Calculations on Ge₂Si₅C (space group Cmm2) with GFN1-xTB (tight binding) yield an atomic volume of 19.8 Å^3/atom.
With PET-MAD-S 1.6 (machine-learned potential), we obtain for ordered Mo₀.₅W₁.₅Ta (space group Amm2) an atomic volume of 16.5 Å^3/atom.
With PBEsol, we obtain for ZnY₂O₄ (space group Cmcm) an atomic volume of 13.0 Å^3/atom.
Calculations on half-Heusler MnCoTe (ε_[111] = -1.5%, uniaxial) with rMS-RPBEl yield an atomic volume of 16.4 Å^3/atom.
With HSE06, we obtain for beta1-Cu3Al (space group Fm-3m) (-1.5% uniaxial strain along [111]) an atomic volume of 12.4 Å^3/atom.
When ZrSiO4 (I41/amd) is measured, the volume is 10.94 Å³/atom (diffraction). Calculations on zirconium silicate (space group F-43m) with SevenNet-l3i5 (machine-learned potential) yield an atomic volume of 24.1 Å^3/atom.
With MACE-MPA-0 (machine-learned potential), we obtain for Y₄In₂O (space group I4/mmm) an atomic volume of 25.2 Å^3/atom.
Calculations on NbRuO4 (space group Cmmm) with PBEsol yield an atomic volume of 11.0 Å^3/atom.
Calculations on ordered GeS₀.₂Te₀.₈ (space group R3m) with r2SCAN+rVV10 (remark: doubtful: it relaxed to a cell whose proportions differ from the given one's by over 8%) yield an atomic volume of 32.6 Å^3/atom.
With GFN1-xTB (tight binding), we obtain for ordered PbSe₀.₂Te₀.₈ (space group C2/m) ((010)-plane biaxial strain: +1%) an atomic volume of 29.5 Å^3/atom.
With r2SCAN+rVV10, we obtain for Mg₄Te₃O (space group P-43m) an atomic volume of 26.0 Å^3/atom.
With r2SCAN+rVV10, we obtain for Hf6Nb2CrIn3 (space group Cmmm) an atomic volume of 20.0 Å^3/atom.